| formula | space group | case | functional | remark | theoretical band gap [eV] | measured |
|---|---|---|---|---|---|---|
| ZnTe | P6422 | - | HSE06 hybrid DFT | - | 1.28 | ZnTe (F-43m): band gap = 2.26 eV (bulk) |
| ordered In₀.₇₅Al₀.₂₅Sb₀.₂₅P₀.₇₅ | Pm, #6 | - | r2SCAN0 | - | 1.43 | - |
| MoCuAl | Imma | - | DFT-LDA | - | 0.00 | - |
| Si₅C | P6̄m2, #187 | -3% uniaxial strain parallel to [11̄00] | HSE06 hybrid DFT | - | 0.00 | - |
| Al₄CuNi₅ | P4/mmm, #123 | - | HSE06 hybrid DFT | - | 0.00 | - |
| ordered AlP₀.₈As₀.₂ | Imm2, #44 | - | HSEsol | - | 2.04 | - |
| BeNaAs | P4/nmm, #129 | - | HSE06 hybrid DFT | - | 1.97 | - |
| CaHfIrAl | F-43m | - | HSE03 | - | 1.48 | - |
| ordered PbSnSe₀.₅STe₀.₅ | Cm, #8 | - | HSE06 hybrid DFT | - | 0.55 | - |
| Hg₇Se₄Te₃ | R3m, #160 | - | HSE06 hybrid DFT | - | 0.00 | - |
| HgCd₅S₄Se₂ | P3m1, #156 | - | B3PW91 | - | 1.71 | - |
| ZrS₃ | P2₁/m, #11 | - | B1WC | - | 2.04 | optical gap = 2.17 eV (monoclinic, single crystal, optical transmission) |
| HfBi2 | P4/nmm | - | HSE06 hybrid DFT | - | 0.00 | - |
| Sn₂PbZnP₃Sb | P1, #1 | +1% biaxial strain in (100), no Poisson relaxation | SOGGA11-X | - | 1.79 | - |
| RuMgO₄Cl | C2/m, #12 | - | HSE06 hybrid DFT | doubtful | 1.23 | - |
| Rb2NaRhF6 | Fm-3m | - | r2SCAN meta-GGA | - | 2.56 | - |
| SnPbTeSe | P2₁/m, #11 | sheared by +1.2% between the [100] and [010] axes | r2SCAN meta-GGA | - | 0.41 | - |
| Au₂HPS₄ | P1, #1 | +3% (001) biaxial strain | r2SCAN meta-GGA | - | 2.44 | - |
| SnS₂ | R3̄m, #166 | - | PBEsol0 | - | 2.87 | SnS2 (2H polytype, hexagonal layered, P-3m1): band gap = 2.25 eV (single crystal, 300 K, FTIR optical absorption) |
| PdTe | R3̄m, #166 | - | HSE06 hybrid DFT | - | 0.00 | PdTe (P63/mmc): band gap = 0 eV (a metal, no gap) |
| CdCa₄Ba | P4/mmm, #123 | +3% biaxial strain in (001), no Poisson relaxation | HSEsol | - | 0.00 | - |
| ordered Al₂STe₀.₅Se₁.₅ | P1, #1 | - | HSE06 hybrid DFT | - | 3.26 | - |
| Sn₃Zn₂MgO₆ | Fmm2, #42 | - | DFT (PBEsol) | - | 1.39 | - |
| Ge₄C | R3m, #160 | +3% biaxial strain in (0001), no Poisson relaxation | optPBE-vdW | - | 0.00 | - |
| Nb₃Ta₃As₃Sb₂P | C2, #5 | -2.25% biaxial strain in (001), no Poisson relaxation | HSE06 hybrid DFT | - | 0.00 | - |
| HfZnN₂ | P3m1, #156 | - | DD-r2SCANH | - | 3.50 | - |
| BaSr3Mg2As4 | Cm | +1.5% uniaxial strain along [001], other dimensions held | DD-r2SCANH | - | 1.97 | - |
| WMn₃B₈ | Fmmm, #69 | - | r2SCAN+rVV10 | - | 0.00 | - |
| SnTi₄PN₂ | P6̄m2, #187 | - | r2SCAN meta-GGA | - | 0.00 | - |
| BeNaSb | P4/nmm, #129 | at the lattice parameters of NaBeAs | r2SCAN+D3(BJ) | - | 0.71 | - |
| ordered Mg₀.₅Zn₀.₅O | Pmmn, #59 | +1% (100) biaxial strain | MN12-SX | - | 4.23 | Mg0.5Zn0.5O (alloy, P63mc): band gap = 4.5 eV (film) |
| chalcopyrite ZnSiAs2 | I-42d | - | HSE06 hybrid DFT | - | 1.80 | band gap = 1.7 eV (chalcopyrite, 298 K) |